Q: What does optB88-vdW give for O (Cmcm) (started as Cmcm)?
A: The computed band-gap energy is 1.0 eV.

Task: estimate the GGA-PBEsol result for Cs2TlCl5 (#107) (-1.5% strain applied along the [110] axis).
Answer: volume per atom 35 Å³/atom
In experiments on unstrained Cs2TlCl5 (Pnma), the volume is 32.49 Å³/atom (diffraction).

Q: What does r²SCAN give for Mg2Zn3Se2O3 (#1)?
A: The heat of formation is -1.6 eV/atom.

Q: What does HISS give for Nb2PdTe4 (#12)?
A: The average DOS within approximately ±0.2 eV of the Fermi level is 0.352 states/eV per atom.

Q: What does HSE give for GeSe2 (germanium(IV) selenide) (#122) (-0.5% isotropic strain within the (110) plane)?
A: The cell parameter a is 6.012 angstrom, the length of lattice vector c is 9.470 angstrom, the ρ is 4.475 g cm⁻³, the ⟨dNN⟩ is 2.368 angstrom, the d_min(Ge–first shell) is 2.368 angstrom and the longest Ge bond length in the first coordination shell is 2.368 angstrom.
Experimentally, unstrained GeSe2 (I-42d) has a = 5.731, c = 9.691 Å (powder X-ray diffraction). Experimentally, unstrained GeSe2 (amorphous) has a density of 4.16 g/cm³ (293 K).

Task: estimate the r²SCAN result for Mn7CuO8 (#123) (keeping the Mg7CuO8 lattice).
Answer: ⟨dNN⟩ 2.062 angstrom and ⟨d⟩ from the Mn site to its 6 NNs 2.099 angstrom

Task: estimate the SevenNet-0 (machine-learned potential) result for Cr3SiP (#63).
Answer: lowest zone-centre optic mode frequency (negative when imaginary) 93.41 cm-1

Task: estimate the GGA-PBEsol result for Mg3La3Pt2Li (#189).
Answer: heat of formation -0.6 eV/atom

Task: estimate the optB88-vdW result for NbSnPtSe6 (#146) (keeping the NbSnPtS6 lattice).
Answer: average DOS within approximately ±0.2 eV of the Fermi level 0.489 states/eV per atom

Task: estimate the HSE result for TaN (P-62m) (+1.2% shear strain between [1-100] and [11-20]).
Answer: computed band-gap energy 0.0 eV
Experimentally, unstrained TaN (ε, hexagonal, P-62m) has a band gap of 0 eV (a metal, no gap).

Task: estimate the GAM result for MnWCo3 (#9) (keeping the TaWCo3 lattice).
Answer: average DOS within approximately ±0.2 eV of the Fermi level 1.347 states/eV per atom, spin polarization near EF -49.88 % and maximum spin magnetic moment on a single atom 3.534 Bohr magnetons

Task: estimate the PET-OMat-S (machine-learned potential) result for ordered AlAs0.4Sb0.6 (#166) (-1% strain applied along the [0001] axis).
Answer: E_strain 0.548 meV/atom and stress along the uniaxial loading direction (positive for tension) -0.941 GPa

Q: What does RPA@r2SCAN give for CO2 (carbon dioxide) (#225)?
A: The energy difference ΔE with respect to the Cc phase is 3264 meV/atom.

Q: What does GGA-PBEsol give for ordered Sn0.25Si0.25Ge0.5 (#26)?
A: The heat of formation is 0.1 eV/atom.

Task: estimate the PET-OMat-S (machine-learned potential) result for Ni3Ag2Cu2 (C2/m) (remark: without LO-TO splitting).
Answer: ω_max(Γ) 233 cm-1

Task: estimate the HISS result for ZrFe4Al8 (#139) (under an applied pressure of 5 GPa).
Answer: average DOS within approximately ±0.4 eV of the Fermi level 0.290 states/eV per atom, spin polarization near EF -22.78 % and maximum spin magnetic moment on a single atom 2.610 Bohr magnetons

Q: What does GGA-PBEsol give for RhCuPt3 (#107)?
A: The heat of formation is 0.0 eV/atom.

Task: estimate the HSE12s result for NbRu5CoAl5 (I-4m2).
Answer: volume per atom 13 Å³/atom

Task: estimate the r2SCAN+SOC result for Cu3Au-type HfIr3.
Answer: computed band-gap energy 0.0 eV

Q: What does GGA-PBEsol give for Li2LaRh (#63)?
A: The volume per atom is 21 Å³/atom.

Task: estimate the r2SCAN-L result for WIrCo2 (#63) (+1.6% isotropic strain within the (010) plane).
Answer: net spin moment 0.3 Bohr magnetons per atom

Task: estimate the r²SCAN result for GeSeO (P31).
Answer: cell parameter a 5.838 angstrom, length of lattice vector c 6.432 angstrom, ρ 4.398 g cm⁻³ and ⟨dNN⟩ 1.963 angstrom

Task: estimate the GGA-PBEsol result for Ni8CuAg (P4/m).
Answer: volume per atom 11 Å³/atom

Task: estimate the TM result for Hf2Ir2Zn (#127) (remark: doubtful: it includes the strain energy of another functional's geometry).
Answer: heat of formation -0.6 eV/atom

Q: What does GGA-PBEsol give for Y2S3 (diyttrium trisulfide) (#70)?
A: The median energy of optical excitations is 5.399 eV.

Task: estimate the HSE result for Nb2In (#139).
Answer: heat of formation -0.1 eV/atom

Q: What does GGA-PBEsol give for Na2Ga2GeSn (P-6m2) (remark: doubtful)?
A: The average DOS within approximately ±0.2 eV of the Fermi level is 0.332 states/eV per atom.

Task: estimate the BEEF-vdW result for RhTi4Al5 (P4/mmm).
Answer: c33 161.1 GPa, c44 113.4 GPa, νH 0.256, polycrystalline P-wave velocity 6.966 km/s, shear sound speed (polycrystalline) 3.991 km/s and elastic Debye temperature θD 526.5 K

Task: estimate the HSE result for RuIn3 (#136) (-0.8% strain applied along the [100] axis).
Answer: computed lowest direct band-gap energy E_dir 1.128 eV, E_strain 0.699 meV/atom and stress along the uniaxial loading direction (positive for tension) -1.067 GPa

Q: What does SOGGA give for Pb2SnS3 (#59)?
A: The heat of formation is -0.5 eV/atom.

Task: estimate the GGA-PBEsol result for Sr6AgIn (#139).
Answer: computed band-gap energy 0.0 eV

Task: estimate the HISS result for rock-salt NbC (Fm-3m) (+2.25% shear strain between [110] and [001]).
Answer: E_strain 4.060 meV/atom and τ 5.001 GPa